Calculated properties

1. CaZn2P2 in P-3m1: vdW-DF2 computed band gap 0.8 eV
2. rhombohedral LaAlO3 in R-3c: BEEF-vdW computed band gap 4.0 eV; vs observed: band gap = 5.6 eV (single crystal, optical measurement)
3. Nb$_{2}$K$_{4}$S$_{11}$ in Pca2$_{1}$, on the r2SCAN+rVV10 structure: HSE06 with spin-orbit coupling computed band gap 2.3 eV
4. zero-dimensional perovskite tetracesium lead hexabromide in R$\bar{3}$c: DFT (PBEsol) computed band gap 3.8 eV; vs observed: optical gap = 3.94 eV (single crystal, 295 K, optical absorption)
5. zircon dysprosium orthovanadate, on the r2SCAN structure: B3LYP (remark: 4f levels left out) computed band gap 4.8 eV; vs observed: optical gap = 3.72 eV (roughly, at an unstated temperature, by diffuse reflectance, on a polycrystal)
6. Ag$_{7}$AsS$_{6}$ in P2$_{1}$3: B3LYP computed band gap 1.8 eV
7. ilmenite NiTiO3 in R-3, on the r2SCAN+U structure: HSE06 hybrid DFT computed band gap 4.3 eV
8. BiTl$_{2}$P$_{2}$S$_{7}$ in C2/c: HSE06 hybrid DFT computed band gap 3.0 eV
9. alpha-quartz germanium oxide in P3$_{1}$21: DFT (PBE) computed band gap 3.2 eV; vs observed: band gap = 6.6 eV (hexagonal, quartz type)
10. CuH in P63mc: r2SCAN0 computed band gap 2.4 eV
11. Zn2P2S6 in C2/m, on the r2SCAN+rVV10 structure: HSE06 hybrid DFT computed band gap 3.2 eV; vs observed: band gap = 3.3 eV (optical absorption)
12. orthorhombic YFeO3 in Pnma, on the r2SCAN+U structure: HISS computed band gap 4.6 eV; vs observed: band gap = 2.6 eV (n-type)
13. In$_{2}$Na$_{2}$SiS$_{6}$ in Cc: HSE06+D3 computed band gap 3.5 eV; vs observed: band gap = 3.27 eV (monoclinic)
14. rocksalt potassium bromide in Fm$\bar{3}$m: r2SCANh computed band gap 5.7 eV; vs observed: band gap = 7.4 eV (rock salt, mostly low-temperature values)
15. antifluorite dimagnesium plumbide, on the r2SCAN structure: B3LYP computed band gap 0.6 eV
16. zircon-type neodymium orthovanadate, on the r2SCAN structure: an optimally tuned hybrid (remark: 4f levels left out) computed band gap 5.2 eV; vs observed: optical gap = 3.72 eV (zircon, single crystal, 298 K, UV-vis absorption)
17. nickel hexathiohypodiphosphate in C2/m, on the r2SCAN+rVV10 structure: r2SCAN with its own U and V computed band gap 2.8 eV; vs observed: optical gap = 1.6 eV (monoclinic)
18. Ba2SmInTe5 in Cmc21: DFT (PBE) (remark: 4f levels left out) computed band gap 0.7 eV
19. chromium heminitride in P$\bar{3}$1m: vdW-DF-cx computed band gap 0.0 eV; vs observed: band gap = 0 eV (metallic, no gap)
20. V$_{4}$Ba$_{2}$Te$_{3}$O$_{18}$ in C2/c, on the r2SCAN structure: PBEsol with its own U and V computed band gap 3.6 eV
21. BiAgP$_{2}$S$_{6}$ in P$\bar{1}$, on the r2SCAN+rVV10 structure: DD-r2SCANH with spin-orbit coupling computed band gap 1.8 eV; vs observed: band gap = 1.7 eV (powder, 295 K, diffuse reflectance)
22. Ba$_{4}$B$_{11}$O$_{20}$F in Cmc2$_{1}$: HSE06+D3 computed band gap 6.8 eV
23. MnSiO3 in P21/c: PBE+U computed band gap 3.1 eV
24. tetragonal ferrous selenide: RPBE computed band gap 0.0 eV
25. InNaSe$_{2}$ in R$\bar{3}$m, on the r2SCAN structure: G₀W₀@r2SCAN computed band gap 2.3 eV
26. Cu$_{3}$Bi$_{6}$S$_{10}$I in Pnma, on the r2SCAN structure: B3LYP computed band gap 1.8 eV
27. AsSeI in P2$_{1}$/c, on the r2SCAN+rVV10 structure: PBE0 (remark: it relaxed far from the starting structure) computed band gap 2.7 eV
28. HgIn2S4 in Fd-3m: r2SCAN+rVV10 computed band gap 1.0 eV; vs observed: band gap = 2.0 eV (spinel)
29. strontium diazide in Fddd: B3LYP computed band gap 5.3 eV
30. zincblende zinc monoselenide, on the r2SCAN structure: DD-RSH-CAM with spin-orbit coupling computed band gap 2.9 eV; vs observed: band gap = 2.82 eV (zincblende, 0 K)
31. TiBr4 in Pa-3: r2SCAN meta-GGA computed band gap 3.1 eV
32. Sn$_{2}$Na$_{3}$ClF$_{6}$ in R$\bar{3}$c: optB86b-vdW computed band gap 3.2 eV; vs observed: optical gap = 3.88 eV (UV-vis-NIR diffuse reflectance edge)